Sn<sub>2</sub>AgLi<sub>3</sub>O<sub>6</sub> (P2<sub>1</sub>, no. 4) was studied in DFT (r2SCAN), where its formation enthalpy equals -1.54 eV atom⁻¹. Within rev-vdW-DF2, PbCa<sub>3</sub>Sr<sub>3</sub>S<sub>8</sub> (R-3m, no. 166) is found to have a calculated bandgap energy of 0.21 eV. Zn<sub>6</sub>CuMn (P4/mmm, no. 123) (+2% isotropic strain within the (001) plane) was studied in DFT-PBEsol, where its softest optical mode frequency at q = 0 (negative if unstable) equals 103.1 1/cm. AlBAsSb (Pmm2) (+0.5% biaxial strain in the (001) plane) was studied in DFT-PBEsol, where its softest optical mode frequency at q = 0 (negative if unstable) equals 67.81 1/cm, its isotropic average of the lattice thermal conductivity tensor at 300 K equals 41.16 W m⁻¹ K⁻¹ and its average lattice thermal conductivity of the isotopically pure crystal at 300 K equals 42.33 W m⁻¹ K⁻¹. Within vdW-DF-cx, RbSi (P3m1) is found to have a volume per atom of 35.5 A^3/atom. Experimentally, RbSi (P-43n) has a volume of 34.66 Å³/atom (293 K, diffraction). CoBa<sub>3</sub>O<sub>6</sub> (C2/m, no. 12) was studied in DFT (r2SCAN), where its average Co-site bond length (6 nearest neighbors) equals 1.841 Å. Within hybrid DFT (HSE06), Mg<sub>2</sub>BC<sub>2</sub> (I4/mmm, no. 139) is found to have a DOS near E<sub>F</sub> (about ±0.2 eV) of 0.162 states/eV per atom. Within HISS+SOC, SnAg<sub>2</sub>Ni<sub>2</sub>Sb (P4mm, no. 99) (remark: doubtful) is found to have a DOS near E<sub>F</sub> (about ±0.2 eV) of 0.336 states/eV per atom. Within r²SCAN+D3(BJ), SnSTe (R-3m, no. 166) (same cell size and shape as TiSTe) is found to have a ⟨d<sub>NN</sub>⟩ of 2.686 Å and an average Sn-site bond length (3 nearest neighbors) of 2.543 Å. Within r²SCAN+D4, SrRa<sub>3</sub>O<sub>4</sub> (Cmmm, no. 65) (remark: without LO-TO splitting) is found to have a top zone-centre optical mode of 411 1/cm. SnPbSSe (R3m, no. 160) (-2% isotropic strain within the (0001) plane) was studied in DFT-PBEsol, where its volume per atom equals 25.4 A^3/atom. Within DFT-PBEsol, PbCuSr<sub>2</sub>Te<sub>4</sub> (P2/m, no. 10) is found to have a softest optical mode frequency at q = 0 (negative if unstable) of -34.89 1/cm.